Calculated properties

According to LDA, In₆N₃S₂O (space group C2/m) (remark: doubtful: it includes the strain energy of another functional's geometry) has an enthalpy of formation of -0.28 eV atom⁻¹. According to r²SCAN, GaTiZr₂ (space group P4/mmm) has a basal-plane ρλ of 12.35 10⁻¹⁶ Ω m² and a bulk resistivity × MFP, c direction of 12.36 10⁻¹⁶ Ω m². According to WC, Y₂DySi₆ (space group R3̄m) (remark: doubtful: the run may have ended in a false, metastable or unconverged electronic or spin state) has a magnetic moment per atom of 0.00 μ_B/atom. Measurements on unstrained Ba3V2O8 (R-3m) find a volume of 15.79 Å³/atom (diffraction). At the PBEsol level, Ba₃V₂O₈ (barium orthovanadate) (space group R3̄m) ((0001) biaxial strain, ε = -0.5%) shows an atomic volume of 15.4 Å³/atom. At the r²SCAN level, PbAlP (space group P3m1) shows an enthalpy of formation of -0.27 eV atom⁻¹. At the PBEsol level, WNbVC₃ (space group I4mm) (+0.5% [100] uniaxial strain) shows a lowest optical phonon frequency at Γ (imaginary shown as negative) of 135.9 1/cm. At the r²SCAN level, Rh₂ZrHfP₂ (space group R3m) shows an average electron effective mass of 0.34 m_e. At the HSE06 level, GaInSb₂O₈ (space group P1̄) shows a polycrystalline longitudinal sound velocity of 7.045 km s⁻¹, a speed of sound (shear waves, polycrystal) of 3.874 km s⁻¹ and a ΘD (elastic) of 569.9 K. At the HSE06 level, Al₄PtRu₃ (space group Pmmm) shows a density of electronic states g(E) within roughly 0.2 eV on either side of the Fermi level of 0.244 states/eV per atom. At the r²SCAN level, ordered AlP₀.₈Sb₀.₂ (space group I4̄) ((001) biaxial strain, ε = -1.5%) shows a strain energy of 4.084 meV atom⁻¹ and an avg. in-plane stress (+ = tension) of -2.009 GPa. Experimentally, Al2Si2O7 (high-pressure phase) has a refractive index of 1.757 (at 589 nm, mean index, synthesised above about 100 kbar, possible OH content). At the HSE06+BSE level, Al₂Si₂O₇ (space group C2/m) shows a real part of the complex refractive index at 589 nm with excitonic effects of 1.783. According to PBEsol, BaZnO₂ (barium zincate) (space group Cmcm) (under 10 GPa) (remark: without LO-TO splitting) has a highest optical phonon frequency at Γ of 698 1/cm.